We ran optB88-vdW on ordered Ga0.5Al0.5As (P-3m1) and found that its atomic volume is 20.1 Å^3/atom.
We ran r2SCAN on LiBaAs (P-6m2) (+2.4% biaxial strain in the (0001) plane) and found that its atomic volume is 28.5 Å^3/atom.
When PdIn4 (C2/m) is calculated with PBEsol, the atomic volume is 22.5 Å^3/atom.
When Sn2GeSi (Pmm2) (-2% biaxial strain in the (001) plane) is calculated with PET-OMat-S (machine-learned potential), the atomic volume is 28.3 Å^3/atom.
We ran SevenNet-0 (machine-learned potential) on Sr2HfTiO6 (Amm2) (-1% biaxial strain in the (001) plane) and found that its atomic volume is 13.3 Å^3/atom.
We ran GFN1-xTB (tight binding) on germanium carbide (GeC) (Cm) (under uniaxial strain of +1.2% in the [010] direction) and found that its atomic volume is 12.8 Å^3/atom.
We ran r2SCAN+SOC on Na2CdGe (F-43m) and found that its atomic volume is 21.0 Å^3/atom.
We ran PBEsol on ScVSiGe (Pmc2_1) (ε_biax = -2.4% in the (100) plane) and found that its atomic volume is 15.2 Å^3/atom.
When Li2PdIn (F-43m) is calculated with r2SCAN, the atomic volume is 16.2 Å^3/atom.
We ran rigid-ion Morse (force field) on ordered Mg0.5Zn0.5Al2O4 (F-43m) (ε_biax = +1.5% in the (111) plane) and found that its atomic volume is 9.5 Å^3/atom.
When SnSSe (Cm) (ε_biax = -2% in the (001) plane) is calculated with PET-OMat-S+D3(BJ) (machine-learned potential), the atomic volume is 23.7 Å^3/atom.
When SnGe2Se3 (C2/m) (ε_biax = +1.5% in the (010) plane) is calculated with PBE, the atomic volume is 25.0 Å^3/atom.
We ran GFN1-xTB (tight binding) on ZrSi2N4 (Pm) and found that its atomic volume is 12.9 Å^3/atom.
We ran PET-OMat-S (machine-learned potential) on ScTa2V (Pmm2) and found that its atomic volume is 18.3 Å^3/atom.
When CoNiGeSi (P2_1/m) (under uniaxial strain of +2.25% in the [001] direction) is calculated with PBE, the atomic volume is 12.9 Å^3/atom.
We ran PBEsol on CuSn3 (P6_3/mmc) and found that its atomic volume is 23.7 Å^3/atom.
When silica (SiO2) (P6_322) is calculated with PET-OMat-S (machine-learned potential), the atomic volume is 16.2 Å^3/atom. Measurements on SiO2 (P3121) find a volume of 12.56 Å³/atom (diffraction).
When Ti2RuFeO6 (R3) is calculated with PBE, the atomic volume is 10.5 Å^3/atom.
When Pb3V2O7 (Ccce) is calculated with PBE+U, the atomic volume is 14.1 Å^3/atom.
When PdCo (P3m1) is calculated with SevenNet-l3i5 (machine-learned potential), the atomic volume is 13.5 Å^3/atom.
When ordered MoAs0.75P0.25 (C2) is calculated with LDA, the atomic volume is 15.2 Å^3/atom.
When RuPb2TaO6 (Fm-3m) is calculated with PBE, the atomic volume is 13.1 Å^3/atom.
When Pt3In3Sn2 (Pmm2) is calculated with MACE-MPA-0 (machine-learned potential), the atomic volume is 22.9 Å^3/atom.
When ordered Sc0.5In0.5N (P4/mmm) (under uniaxial strain of +1.2% in the [110] direction) is calculated with PET-OMat-S (machine-learned potential), the atomic volume is 12.4 Å^3/atom.
When gamma-nickel is calculated with PBEsol, the atomic volume is 10.4 Å^3/atom. Experimentally, Ni (Fm-3m) has a volume of 10.94 Å³/atom (diffraction).
When NaBiSe2 (P4/mmm) is calculated with PBE, the atomic volume is 26.5 Å^3/atom.
We ran MACE-MPA-0 (machine-learned potential) on TaNb3N4 (R-3m) (at 4.5 GPa) and found that its atomic volume is 10.9 Å^3/atom.
When GaAlO3 (R3c) is calculated with PBE, the atomic volume is 9.4 Å^3/atom.
When NiCo2Si6 (Immm) is calculated with PBE, the atomic volume is 12.9 Å^3/atom.
When TaMoCuAl5 (P4/mmm) is calculated with EAM (force field), the atomic volume is 16.1 Å^3/atom.
When orthorhombic LaInO3 (Pnma) is calculated with PBE, the atomic volume is 14.5 Å^3/atom. Experiment gives it a volume of 13.97 Å³/atom (295 K, diffraction).
We ran PBE on NbW (Cmmm) (pressurized to 9 GPa) and found that its atomic volume is 16.3 Å^3/atom.